DFT results

Calculations on Si2CGe (P3m1, No. 156) with PBEsol yield a volume per atom of 15.1 Å3/atom. With rev-vdW-DF2, we obtain for HgI (F-43m, No. 216) a volume per atom of 46.8 Å3/atom. As measured, HgI (I4/mmm) has a volume of 34.92 Å³/atom (150 K, diffraction). Calculations on GeZrO4 (P-4m2, No. 115) with PBEsol yield a volume per atom of 10.5 Å3/atom. In the lab, GeZrO4 (I41/a) shows a volume of 10.41 Å³/atom (diffraction). With PBEsol, we obtain for RuCo2NiSi8 (Cmmm, No. 65) a volume per atom of 13.2 Å3/atom. Calculations on FeNi3 (Cmmm, No. 65) with MACE-MPA-0 (machine-learned potential) yield a volume per atom of 11.2 Å3/atom. In experiments on FeNi3 (Pm-3m), the volume is 11.14 Å³/atom (diffraction). Calculations on MgMn2S4 (Fd-3m, No. 227) with SevenNet-0 (machine-learned potential) yield a volume per atom of 19.5 Å3/atom. Calculations on ScNbPS2 (R3m, No. 160) ((0001) plane strained biaxially by -0.5%) with optB88-vdW yield a volume per atom of 19.6 Å3/atom. Calculations on CdHgI4 (C2/m) with PET-MAD-S 1.6+D3(BJ) (machine-learned potential) yield a volume per atom of 36.1 Å3/atom.